| Compound | Space group | System | experimental value | Functional | Remark | Average volume per atom [Å³ per atom] |
|---|---|---|---|---|---|---|
| orthorhombic ordered Ta0.5Nb0.5Bi | Pmm2, no. 25 | - | - | N12 | - | 22 |
| trigonal WMo2Se2Te4 | P3m1, no. 156 | - | - | r2SCAN+rVV10 | - | 25 |
| C2F6O3 | P-1 | at 1.5 GPa | C2F6O3 (P-1) at ambient pressure: volume 12.73 Å³/atom (diffraction) | r2SCAN+rVV10 | - | 11 |
| tetragonal ZrTa2Mo | P4/mmm, no. 123 | - | - | vdW-DF3-opt1 | - | 18 |
| monoclinic Sr6S5Se | C2/m, no. 12 | biaxial ε_∥ = +1.5%, (001) plane | - | DFT-r2SCAN | - | 29 |
| cubic ordered Ba0.25Ca0.75Te | Pm-3m, no. 221 | - | - | DFT-PBEsol | - | 34 |
| orthorhombic HfTa2C3 | Immm, no. 71 | - | - | DFT-PBEsol | - | 11 |
| orthorhombic ordered ScGa0.5Al1.5 | Pmm2, no. 25 | - | - | DFT-r2SCAN | - | 18 |
| trigonal ordered W0.75Mo0.25Se0.5Te1.5 | P3m1, no. 156 | - | - | r2SCAN+rVV10 | - | 24 |
| trigonal SrZn2As2 | P-3m1, no. 164 | - | - | DFT-r2SCAN | - | 22 |
| orthorhombic Hf3Mn2In | Cmmm, no. 65 | - | - | HISS | doubtful: a missing or small moment may come from starting with too little spin, or none | 18 |
| rhombohedral ordered Mg0.25Cd0.75S0.25Se0.75 | R3m, no. 160 | biaxial ε_∥ = +1%, (0001) plane | - | DFT-PBEsol | - | 27 |
| tetragonal Hf5BN4 | I4/m, no. 87 | at p = 3 GPa | - | BLYP | - | 12 |
| rhombohedral BeCdZn2S4 | R3m, no. 160 | - | - | DFT-PBEsol | - | 19 |
| Zr8SeS3 | Imm2 | - | - | HSEsol | - | 20 |
| tetragonal Mg2TiGa | P4/mmm, no. 123 | - | - | MACE-MPA-0 (machine-learned potential) | - | 18 |